crystal, space group, case, measured, functional, remark, result
monoclinic AlAsS2, "P2/c, monoclinic", pressure: 6 GPa, -, DFT-HSE06, -, computed band-gap energy 0.00 eV
cubic CuRuSc2, "Fm-3m, cubic", -, -, vdW-DF3-opt1, -, formation energy per atom -0.49 eV/atom
rhombohedral bismuth diselenide, "R-3m, rhombohedral", -, -, rVV10, -, density of states within about 0.2 eV of the Fermi energy 0.987 states/eV per atom
tetragonal AgPt8, "I4/mmm, tetragonal", -, -, DFT-PBEsol, -, density of states within about 0.2 eV of the Fermi energy 1.130 states/eV per atom; C11 262.1 GPa; C12 271.2 GPa; C13 195.2 GPa; C33 487.9 GPa; C44 101.8 GPa
monoclinic Hg3I3Sb, "Pm, monoclinic", -, -, WC, doubtful: it includes the strain energy of another functional's geometry, formation energy per atom -0.31 eV/atom
trigonal Al3In3P5Sb, "P3m1, trigonal", (10-10) in-plane biaxial strain of +3%, -, DFT-r2SCAN, -, density of states within about 0.4 eV of the Fermi energy 0.083 states/eV per atom; strain energy per atom 17.96 meV/atom; mean biaxial stress (tension positive) 3.856 GPa
Ba3SrZn3F14, P31m, -, -, DFT-PBEsol, -, formation energy per atom -3.21 eV/atom
tetragonal O4TiV, "I-4m2, tetragonal", -, -, SevenNet-l3i5 (machine-learned potential), without LO-TO splitting, highest-frequency Γ mode without LO–TO splitting 489 cm⁻¹
tetragonal Au5Ti3, "P4/mmm, tetragonal", shear strain of +2.25% between the [001] and [100] directions, -, DFT-r2SCAN, -, nearest-neighbor distance averaged over all atoms 2.784 Å; shortest Ti–neighbor distance in the first coordination shell 2.778 Å; longest center-to-vertex distance in the Ti coordination polyhedron 2.954 Å
trigonal MgO3Zn2, "P3m1, trigonal", +1.2% axial strain in the [11-20] direction, "MgO3Zn2 (alloy, P63mc): band gap = 3.99 eV (film, optical transmission)", DSH, -, computed band-gap energy 4.43 eV
monoclinic Ge5Nb2SiTa, "C2, monoclinic", (001) in-plane biaxial strain of -1.2%, -, DFT-PBEsol, -, cell volume per atom 15.3 Å³/atom
Cs2LiBiCl6, Fm-3m, -, -, r²SCANh, -, computed band-gap energy 4.66 eV